Calculated properties

orthorhombic Hf3CoNiSi3 (space group No. 36) by DFT-r2SCAN → formation energy -0.86 eV atom⁻¹
corundum (aluminum(III) oxide) by MACE-MPA-0 (machine-learned potential) → average volume per atom 8.7 Å3/atom; vs measured: volume 8.50 Å³/atom (diffraction)